CrNiLiF₆ (No. 102) by r²SCAN+U → maximum atomic magnetic moment μ_max 2.41 μB, spontaneous magnetization 0.12 T, min(E_non-FM) − EFM -6 meV per magnetic atom
Li2Mn3O(BO3)2 (Cc) by DFT (r2SCAN) → maximum atomic magnetic moment μ_max 4.02 μB, spontaneous magnetization 0.00 T, min(E_non-FM) − EFM -133 meV per magnetic atom
Tc₃Mn₂O₈ (No. 160) by r²SCAN+U → calculated energy band gap 0.72 eV
Te18Cl2 (C2) by r²SCAN+D4 → ρ 5.71 g/cm^3
CoCeSi (No. 62) by DFT (r2SCAN) → mean atomic volume 16.8 Å³ per atom
Hf₂NiS₄ (No. 12), double counting: fixed, kelvin: 600 by PBEsol+DMFT at 600 K with a fixed double counting → magnetic-ion contribution to the states at the poorer edge of the DMFT gap (0 if there is no gap or a wide band sets it) 0.0 %
CdPt₂Sr (No. 63) by DFT-PBE → total magnetic moment per atom 0.00 μ_B/atom
SnCaK₂Te₄ (No. 121) by r²SCAN+rVV10 → total magnetic moment per atom 0.00 μ_B/atom
CoGdB₂ (No. 62) by DFT (r2SCAN) → ρ 8.45 g/cm^3, cohesive energy per atom 5.71 eV atom⁻¹
NbRb₃Te₄ (No. 217) by r²SCAN+rVV10 → mean atomic volume 41.6 Å³ per atom
Cs4Ge3Br12 (R-3m) by r²SCAN+rVV10 → ρ 4.43 g/cm^3, energy above the convex hull of competing phases -8 meV per atom, cohesive energy per atom 3.02 eV atom⁻¹
SrBC₂Cl (No. 40) by DFT (r2SCAN) → formation energy per atom -1.07 eV atom⁻¹
TaPaO₅ (No. 28) by DFT (r2SCAN) → total magnetic moment per atom 0.00 μ_B/atom
β-manganese(IV) oxide by hybrid DFT (HSE06) → mean atomic volume 9.1 Å³ per atom [expt.: volume 9.25 Å³/atom (diffraction)]
Pt₂Mo (No. 71) by DFT (r2SCAN) → total magnetic moment per atom 0.00 μ_B/atom
TiClF₃ (No. 87) by r²SCAN+rVV10 → ρ 2.76 g/cm^3, energy above the convex hull of competing phases 11 meV per atom, cohesive energy per atom 4.99 eV atom⁻¹